{"formula": "CuInSi", "sg": "I4mm", "xc": "rev-vdW-DF2", "formation energy from the elements [eV atom⁻¹]": 0.27}
{"formula": "PbCdS2", "sg": "P3m1", "case": "at 0.5 GPa", "xc": "HSE06", "computed direct gap E_g,dir [eV]": 2.603}
{"formula": "cubic Ca3AsSb", "sg": "Pm-3m", "case": "-2.4% uniaxial strain along [110]", "xc": "PBE0", "computed electronic band gap [eV]": 1.58}
{"formula": "3C-SiC", "sg": "F-43m", "case": "+0.5% biaxial strain in the (111) plane", "xc": "PBEsol", "energy difference ΔE with respect to the unstrained lattice [meV per atom]": 0.920, "direction-averaged in-plane stress σ_ip (positive for tension) [GPa]": 2.898}
{"formula": "rhombohedral HfSnNO", "sg": "R3m", "xc": "LAK", "density of states within about 0.2 eV of the Fermi energy [states/eV per atom]": 0.109}
{"formula": "monoclinic In3GaAs2Sb2", "sg": "Cm", "case": "+1.2% biaxial strain in the (010) plane", "xc": "LDA", "energy difference ΔE with respect to the unstrained lattice [meV per atom]": 2.795, "direction-averaged in-plane stress σ_ip (positive for tension) [GPa]": 1.272}
{"formula": "trigonal MgZnO2", "sg": "P3m1", "case": "-4.5% biaxial strain in the (0001) plane", "xc": "PBEsol", "volume [Å^3/atom]": 11.3}
{"formula": "hcp Cu", "sg": "P63/mmc", "case": "started as P-3m1", "xc": "PBE", "crystal density [g/cm³]": 8.722, "mean NN distance [angstrom]": 2.576, "lattice parameter along the a axis [angstrom]": 2.577, "c [angstrom]": 4.206, "minimum distance from Cu to any other atom [angstrom]": 2.576, "expt.": "Cu (fcc, Fm-3m): density 8.9 g/cm³"}
{"formula": "orthorhombic TaNb3Sb4", "sg": "Pmm2", "xc": "PET-MAD-S 1.6 (machine-learned potential)", "lowest ω_opt(Γ) (< 0 if imaginary) [1/cm]": 42.15}
{"formula": "NiPS3 (nickel hexathiohypodiphosphate)", "case": "atomically thin sheet", "xc": "LDA", "remark": "not the ground state", "magnetization M [μB/atom]": 0.00}
{"formula": "tetragonal TiYAl2O6", "sg": "P4/mmm", "xc": "MACE-MPA-0 (machine-learned potential)", "formation energy from the elements [eV atom⁻¹]": -2.86}
{"formula": "hexagonal TiSiO4 (titanium orthosilicate)", "sg": "P6_3", "xc": "PBEsol", "remark": "doubtful", "c [angstrom]": 9.121, "mean Ti-site bond distance (CN = 4) [angstrom]": 1.797}
{"formula": "CdHgTe2", "sg": "P3m1", "case": "-1% biaxial strain in the (0001) plane", "xc": "HSE06", "computed direct gap E_g,dir [eV]": 0.419}
{"formula": "ScCrB4", "sg": "Pmmm", "xc": "MACE-MPA-0 (machine-learned potential)", "remark": "without LO-TO splitting", "highest optical phonon frequency at Γ [1/cm]": 952}
{"formula": "hexagonal CdF2 (cadmium difluoride)", "sg": "P6_222", "xc": "PBEsol+D3(BJ)", "remark": "doubtful: it relaxed to a cell whose proportions differ from the given one's by over 8%", "formation energy from the elements [eV atom⁻¹]": -1.79, "expt.": "CdF2 (Fm-3m): formation enthalpy -690 kJ/mol (298 K)"}
{"formula": "trigonal CoAgAl", "sg": "P3m1", "case": "on the lattice of CoCuAl", "xc": "PBE", "intraband plasma frequency ω_p (E ∥ c) [eV]": 5.390, "bulk resistivity × MFP, directional mean [10⁻¹⁶ Ω m²]": 8.997, "resistivity–mean free path product in the basal plane [10⁻¹⁶ Ω m²]": 8.521, "ρλ along the c-axis [10⁻¹⁶ Ω m²]": 10.13}
{"formula": "Fe3GeS4O", "sg": "P-6m2", "case": "+2.4% biaxial strain in the (0001) plane", "xc": "PBE", "magnetization M [μB/atom]": 1.30}
{"formula": "tetragonal SnGe", "sg": "I-4m2", "xc": "PBEsol", "density of states within about 0.2 eV of the Fermi energy [states/eV per atom]": 0.116}
{"formula": "KCo2SbAs", "sg": "I4mm", "case": "-2.25% uniaxial strain along [001], other dimensions held", "xc": "PBEsol", "density of states within about 0.2 eV of the Fermi energy [states/eV per atom]": 0.437, "energy difference ΔE with respect to the unstrained lattice [meV per atom]": 1.834, "longitudinal stress in uniaxial tension (+) or compression (−) [GPa]": -1.173}
{"formula": "rhombohedral InAlP2", "sg": "R-3m", "xc": "PBEsol", "crystal density [g/cm³]": 4.668, "mean NN distance [angstrom]": 2.581, "lattice parameter along the a axis [angstrom]": 3.716, "c [angstrom]": 18.18, "mean P-site bond distance (CN = 6) [angstrom]": 2.630}
{"formula": "monoclinic Cu2InAlO4", "sg": "C2/m", "case": "+0.5% biaxial strain in the (001) plane", "xc": "PBEsol", "electron effective mass m* [m₀]": 0.52}
{"formula": "ScGaO3", "sg": "R32", "xc": "PBE", "computed direct gap E_g,dir [eV]": 3.761}
{"formula": "monoclinic SnPtS2Se2", "sg": "C2/m", "xc": "r2SCAN+rVV10", "directionally averaged hole effective mass (harmonic mean) [m₀]": 0.410}
{"formula": "AgZr2", "sg": "I4/mmm", "case": "on the lattice of CuZr2", "xc": "LDA", "remark": "doubtful", "mean carrier speed at the Fermi energy [10⁵ m/s]": 4.712}
{"formula": "monoclinic GeC3O8", "sg": "C2", "xc": "PBEsol", "crystal density [g/cm³]": 3.698, "mean NN distance [angstrom]": 1.403, "lattice parameter along the a axis [angstrom]": 5.908, "b [angstrom]": 5.896, "c [angstrom]": 6.102, "β (conventional cell) [°]": 90.27}
{"formula": "Ga2NAs", "sg": "R3m", "case": "+0.75% uniaxial strain along [1-100]", "xc": "PBE", "density of states within about 0.2 eV of the Fermi energy [states/eV per atom]": 0.137, "energy difference ΔE with respect to the unstrained lattice [meV per atom]": 0.350, "longitudinal stress in uniaxial tension (+) or compression (−) [GPa]": 0.753}
{"formula": "orthorhombic AgCuAs2S2", "sg": "Pmc2_1", "case": "+0.8% uniaxial strain along [100]", "xc": "PBEsol", "maximum first-shell Cu–neighbour separation r_max [angstrom]": 2.411, "mean transverse strain ε_trans [%]": -0.273}
{"formula": "monoclinic Cu2GaAlO4", "sg": "P2/m", "case": "on the lattice of Cu2InAlO4", "xc": "r2SCAN", "computed electronic band gap [eV]": 1.12, "expt.": "unstrained CuAl0.5Ga0.5O2 (alloy, R-3m): band gap 2.84 eV (optical absorption)"}
{"formula": "orthorhombic MnCoNi6", "sg": "Pmm2", "xc": "PBEsol", "volume [Å^3/atom]": 10.6}
{"formula": "orthorhombic Ti2Pd3", "sg": "Cmcm", "xc": "r2SCAN", "lattice parameter along the a axis [angstrom]": 14.30, "b [angstrom]": 4.696, "c [angstrom]": 4.603, "crystal density [g/cm³]": 8.918, "mean NN distance [angstrom]": 2.629, "expt.": "a = 14.33, b = 4.64, c = 4.61 Å (diffraction, on the paper's own axes)"}
{"formula": "BAs", "sg": "P63/mmc", "case": "-1.5% biaxial strain in the (0001) plane", "xc": "rev-vdW-DF2", "lowest ω_opt(Γ) (< 0 if imaginary) [1/cm]": 24.92}
{"formula": "rhombohedral Li2NbBiO6", "sg": "R3", "case": "-1% biaxial strain in the (0001) plane", "xc": "PBEsol", "computed electronic band gap [eV]": 0.00}